First-principles data

With r²SCAN, we obtain for IrAlO4 (#109) (-1% uniaxial strain along [110]) a unit-cell parameter a of 6.259 Å, a c lattice constant of 5.987 Å, a crystal density of 8.021 g/cm3, a mean nearest-neighbour distance of 1.888 Å, a d_min(Ir–first shell) of 1.917 Å and a longest center-to-vertex distance in the Ir coordination polyhedron of 1.978 Å.
With GGA-PBEsol, we obtain for InAlSb2 (Cm) a mean In-site bond distance (CN = 10) of 3.285 Å.
With BLYP, we obtain for TaCo (#129) (remark: doubtful) a cell volume per atom of 14.9 A^3/atom.
Calculations on Y2Pt3PdAl2 (P3m1) with GGA-PBEsol yield a heat of formation of -1.12 eV/atom.
With DSH, we obtain for K2InH5 (#123) a computed E_gap of 3.53 eV.
With r²SCAN, we obtain for Y6ScInN8 (#10) (-0.8% uniaxial strain along [100]) a cell volume per atom of 13.9 A^3/atom.
With HSE, we obtain for Zr6CuBi2 (#189) a cell volume per atom of 22.2 A^3/atom.
With PBE0, we obtain for CdMnSe2 (#8) (+0.8% biaxial strain in the (001) plane) a magnetic moment per atom of 0.00 μ_B/atom.
With EV93, we obtain for CaIn2I4 (#12) (remark: doubtful) a harmonic mean of the directional hole effective masses of 1.807 m₀.
With r²SCAN, we obtain for AgCu (#123) (+2% uniaxial strain along [100]) a cell volume per atom of 14.5 A^3/atom.
Calculations on Fe7Ni3 (C2/m) (+2% uniaxial strain along [001]) with GGA-PBEsol yield a N(E) within ~0.2 eV of EF of 1.148 states/eV per atom, a near-EF spin polarization of -18.66 %, a highest spin magnetic moment among all atomic sites of 2.405 μB, an energy difference ΔE with respect to the unstrained lattice of 1.390 meV/atom and a uniaxial stress σ (positive in tension) of 2.130 GPa.
With LDA, we obtain for Hf4GaS8 (F-43m) a computed E_gap of 0.00 eV.
Calculations on Pt3Al5 (Cmmm) (on the lattice of Pt3Cu5) with HSE yield a computed E_gap of 0.00 eV.
With PBEsol+U+SOC, we obtain for NaMn3O6 (C2/m) a highest spin magnetic moment among all atomic sites of 3.427 μB and a largest absolute orbital contribution to an atom's magnetic moment of 0.015 μB.
Calculations on MgTe (#136) (-0.5% uniaxial strain along [100]) with r²SCAN yield an optical absorption threshold at 10 per micron of 3.885 eV, a power reflection coefficient at 589 nm of 16.85 %, a n(589 nm) of 2.392, a k at 589 nm of 0.000, a n(193 nm) of 1.782 and a k at 193 nm of 2.232.
Calculations on AlN (#216) (at 6 GPa) with vdW-DF-cx (remark: doubtful) yield a harmonic mean of the directional hole effective masses of 0.684 m₀.
With GGA-PBEsol, we obtain for ScSi2 (#63) a cell volume per atom of 16.2 A^3/atom. As measured, ScSi2 (P6/mmm) has a volume of 15.02 Å³/atom (diffraction).
With r²SCAN, we obtain for AgAl2S4 (#111) (+1.5% biaxial strain in the (001) plane, other dimensions held) a N(E) within ~0.2 eV of EF of 0.673 states/eV per atom, an energy difference ΔE with respect to the unstrained lattice of 3.711 meV/atom and a ⟨σ∥⟩ (tension positive) of 1.645 GPa.
Calculations on MnNi2Bi (#123) with SOGGA11 yield a magnetic moment per atom of 0.00 μ_B/atom.
Calculations on HfTiSSe2Te (#6) with r2SCAN+D3(BJ) yield a cell volume per atom of 24.6 A^3/atom.
Calculations on Ba2CrNbO6 (Fm-3m) with r2SCAN+rVV10 (remark: not the ground state; doubtful: it includes the strain energy of another functional's geometry) yield a heat of formation of -3.16 eV/atom.
With GGA-PBEsol, we obtain for NbRu2Zn (#225) (on the lattice of WRu2Zn) a computed E_gap of 0.00 eV.
Calculations on Ba2BiTaO6 (R-3) with LDA yield a cell volume per atom of 15.2 A^3/atom.
With HSE, we obtain for Li5NBr2 (Immm) (-1.5% biaxial strain in the (001) plane) a longest center-to-vertex distance in the Li coordination polyhedron of 1.912 Å and an ε⊥ (normal to the (001) plane) of 0.854 %.
With r²SCAN, we obtain for Sr2NiI (#11) (remark: doubtful: it includes the strain energy of another functional's geometry) a heat of formation of -0.77 eV/atom.
Calculations on C27H20OS2 (#2) with LDA yield a conduction-band effective mass of 5.11 m₀.
Calculations on Os2PO5 (#141) (-3% uniaxial strain along [001]) with GGA-PBEsol yield a N(E) within ~0.4 eV of EF of 0.132 states/eV per atom and a uniaxial stress σ (positive in tension) of -4.142 GPa.
Calculations on CaLu2O4 (#227) with HSE yield a computed E_gap of 5.41 eV.
Calculations on SrZrO3 (R-3) with HSE yield an elastic stiffness coefficient c33 of 162.3 GPa, an elastic stiffness coefficient c44 of 48.82 GPa, a Hill-averaged Poisson ratio of 0.314, a speed of sound (longitudinal, polycrystalline) of 6.250 km/s, a vt (polycrystal) of 3.258 km/s and an elastic-constant Debye temperature TD of 440.3 K. In experiments on SrZrO3 (Pnma), the Poisson's ratio is 0.25.
Calculations on LaLuMn2Al6 (#225) with PBEsol+DMFT yield a maximum long-time d-shell magnetic moment in the paramagnetic phase of 0.217 μB, a max. d-shell μ_inst of 1.814 μB and a quasiparticle mass renormalisation of 1.209.
Calculations on Ti2NiAl3 (#166) with HSE (remark: without LO-TO splitting) yield a highest phonon wavenumber at q = 0 (without LO–TO splitting) of 538 cm^-1.
With r²SCAN, we obtain for La3Rh4Ge4 (#71) (-1.5% biaxial strain in the (001) plane) a cell volume per atom of 20.2 A^3/atom.